DFT results

Formula  Symmetry  Case  Theory  Result  lab value
silver chromium sulfide (AgCrS$_2$)  R3m  -  r2SCAN+rVV10  net spin moment 0.75 μB/atom  -
GeTi$_2$O$_6$  C2  -  DFT (PBE)  low-frequency dielectric constant 7.3  -
magnesium zinc oxide (MgZn$_5$O$_6$)  R3  under biaxial strain of +3% in the (10$\bar{1}$0) plane  MACE-MPA-0+D3(BJ) (machine-learned potential)  total energy per atom referenced to zero strain 12.62 meV atom⁻¹; average of the two in-plane principal stresses (tension taken as positive) 5.653 GPa  -
ThCr2Si2-type BaRh2As2  I4/mmm  +2% uniaxial strain along [100]  DFT-LDA  DOS near E$_F$ (about ±0.2 eV) 0.739 states/eV per atom  -
rock-salt SnTe  Fm-3m  -1.5% biaxial strain in the (001) plane  DFT (PBEsol)  softest optical mode frequency at q = 0 (negative if unstable) 35.30 1/cm  -
Pb2SnTiO6  P4mm  -3% biaxial strain in the (001) plane  DFT (PBE)  total energy per atom referenced to zero strain -1.083 meV atom⁻¹; average of the two in-plane principal stresses (tension taken as positive) -0.041 GPa  -
wurtzite GaAs  -  -  DFT (PBE)  unit cell dimension a 4.051 Å; unit cell dimension c 6.677 Å; mass density 5.061 g cm⁻³; average distance from each atom to its closest neighbor 2.485 Å; smallest first-neighbour distance of gallium 2.485 Å; longest Ga–neighbour distance in the first coordination sphere 2.498 Å  a = 3.989, c = 6.564 Å (powder); GaAs (F-43m): density = 5.32 g/cm³ (semi-insulating)
La$_2$SSe$_2$  P$\bar{6}$m2  -1.5% (10$\bar{1}$0) biaxial strain, out-of-plane dimension fixed  GW (G0W0 from PBE)  calculated bandgap energy 1.95 eV  -
WMoNi6  P-6m2  -  WC  DOS near E$_F$ (about ±0.2 eV) 0.907 states/eV per atom  -
Ba4Zr3TaO12  Im-3m  -  MACE-MPA-0 (machine-learned potential)  G$_{VRH}$ 86.10 GPa; aggregate Young's modulus Y (VRH) 216.8 GPa; elastic stiffness c11 283.8 GPa; elastic stiffness c12 83.14 GPa; elastic stiffness c44 77.73 GPa  -
LaRu$_3$GeSi  P6$_3$/mmc  -  SevenNet-l3i5 (machine-learned potential)  bulk modulus B 183 GPa  -
tungsten vanadium silicide (W$_2$VSi$_6$)  Fmmm  -  SevenNet-0 (machine-learned potential)  formation energy from the elements -0.44 eV atom⁻¹  -